{"formula": "LaCu3Zn", "sg": "I4mm", "xc": "r²SCAN", "absorption cross section per unit volume of a small sphere in water from 400 to 700 nm [μm²/μm³]": 23, "absorption cross section per unit volume of a small sphere in water from 700 to 1350 nm [μm²/μm³]": 3.9}
{"formula": "KFe(CO3)2", "sg": "R-3", "xc": "r²SCAN+U", "CBM effective mass [m_e]": 8.00}
{"formula": "AuRhSnSe3", "sg": "Cmcm", "xc": "r²SCAN", "mean atomic volume [Å3/atom]": 23}
{"formula": "La6RuRhIn2", "sg": "R-3", "xc": "r²SCAN", "La–Ru nearest-neighbor distance [Å]": 2.76, "La–Rh nearest-neighbor distance [Å]": 2.81, "La–In nearest-neighbor distance [Å]": 3.37}
{"formula": "FePd5", "sg": "Cmmm", "xc": "r²SCAN", "Fe–Pd nearest-neighbor distance [Å]": 2.68, "smallest palladium–palladium separation d_min [Å]": 2.70}
{"formula": "Ni2NbSb", "sg": "P63/mmc", "xc": "r²SCAN", "L* (CIELAB colour)": 78, "CIELAB a* (+ red, − green)": 2, "colour coordinate b*": 0.00, "CIE 1976 a,b chroma": 2}
{"formula": "IrPdAl2", "sg": "P4/mmm", "xc": "r²SCAN", "Bader partial charge averaged over Ir sites [e]": -2.69, "Bader partial charge averaged over Pd sites [e]": -1.56, "Bader partial charge averaged over Al sites [e]": 2.13}
{"formula": "RbAg5Se3", "sg": "P4/nbm", "xc": "r²SCAN", "average QTAIM atomic volume of Rb [Å3]": 27.9, "average QTAIM atomic volume of Ag [Å3]": 18.8, "average QTAIM atomic volume of Se [Å3]": 28.1}
{"formula": "CsRbAsH", "sg": "Cm", "xc": "HSE", "computed bandgap [eV]": 1.7}
{"formula": "Cu2CoO4", "sg": "Fd-3m", "xc": "r²SCAN+U", "logarithmic volume derivative of the magnetic moment": 0.39, "incompressibility K [GPa]": 186}
{"formula": "SrLaAuTeSe2", "sg": "Cmcm", "xc": "r²SCAN+rVV10", "E_hull [meV atom⁻¹]": 104, "cohesion energy [eV per atom]": 4.62, "density [g/cc]": 6.69, "formation energy per atom including spin-orbit coupling [eV per atom]": -1.636}
{"formula": "rock salt PuAs", "xc": "r²SCAN+rVV10", "ε_1 at 633 nm": 7.7, "imaginary dielectric function ε_2(633 nm)": 8.7}
{"formula": "V2Rh3Pd3", "sg": "Pmmm", "xc": "r²SCAN", "average QTAIM atomic volume of V [Å3]": 9.6, "average QTAIM atomic volume of Rh [Å3]": 15.6, "average QTAIM atomic volume of Pd [Å3]": 15.3}
{"formula": "GeOCl2", "sg": "Pnna", "xc": "r²SCAN+rVV10", "CBM effective mass [m_e]": 0.72}
{"formula": "NaFeF4", "sg": "P21/c", "xc": "r²SCAN+U", "E_hull [meV atom⁻¹]": 0.0, "density [g/cc]": 3.35, "lab value": "density = 3.28 g/cm³ (NaNbO2F2 type, single crystal, measured density)"}
{"formula": "WMnRh2", "sg": "I4/mmm", "xc": "r²SCAN", "enthalpy of formation [eV per atom]": -0.2}
{"formula": "Rb3NaIrO4", "sg": "C2/c", "xc": "r²SCAN", "E_coh with spin-orbit coupling [eV per atom]": 3.72}
{"formula": "ScRuAl", "sg": "Imma", "xc": "r²SCAN", "electric field gradient V_zz at Sc [×10²¹ V/m²]": 0.57, "EFG asymmetry (Sc)": 0.66, "magnitude of C_Q(Sc) [MHz]": 3.04, "highest pure quadrupole resonance frequency of scandium [MHz]": 0.621, "electric field gradient V_zz at Ru [×10²¹ V/m²]": -13.8, "EFG asymmetry (Ru)": 0.36}
{"formula": "YFe3", "sg": "R-3m", "xc": "r²SCAN", "mean atomic volume [Å3/atom]": 16}
{"formula": "Ca7GeN6", "sg": "Pbcn", "xc": "r²SCAN shifted to the HSE06 gap", "direct absorption edge (α = 1 μm⁻¹) [eV]": 3.04, "computed absorption edge offset above E_g [eV]": 0.26, "direct absorption edge (α = 10 μm⁻¹) [eV]": 3.76, "absorption coefficient at 589 nm from direct transitions [per μm]": 0.00, "η_max of an ideal 0.5 μm thick solar cell (direct transitions only) [%]": 4.9}
{"formula": "Ga2S3", "sg": "Imm2", "xc": "r²SCAN + SOC", "electronic band gap at the r2SCAN+SOC level [eV]": 1.95, "lab value": "Ga2S3 (monoclinic, Cc): band gap = 3.05 eV (single crystal, 300 K, thermoreflectance)"}
{"formula": "Pd5As", "sg": "C2/m", "xc": "r²SCAN", "Bader partial charge averaged over Pd sites [e]": -0.06, "Bader partial charge averaged over As sites [e]": 0.28}
{"formula": "Mg2Cr3VS8", "sg": "R-3m", "xc": "r²SCAN", "spontaneous magnetization [T]": 0.48}
{"formula": "Sr2NiCuAl4", "sg": "Amm2", "xc": "r²SCAN", "C44 [GPa]": 30.4, "C55 [GPa]": 30.8, "C66 [GPa]": 64.2}